Within MACE-MPA-0+D3(BJ) (machine-learned potential), a sheet of WMoTe4 is found to have a mean in-plane Young's modulus of the sheet of 71.02 N/m.
Within PET-OMat-S (machine-learned potential), CdHgO2 in P4/mmm (+3% biaxial strain in the (001) plane) is found to have a volume of 14.7 Å³ per atom. When unstrained CdHgO2 (C2/m) is measured, the volume is 15.04 Å³/atom (diffraction).
LaLuAl$_{2}$O$_{6}$ in Imm2 ((100) biaxial strain, ε = -1.5%) was studied in MACE-MPA-0 (machine-learned potential), where its volume equals 10.5 Å³ per atom.
PtSi$_{5}$C$_{5}$Sn in P3m1 (+2.4% axial strain along [1-100] at fixed cross-section) was studied in GGA-PBE, where its density of states within about 0.4 eV of the Fermi level equals 0.120 states/eV per atom.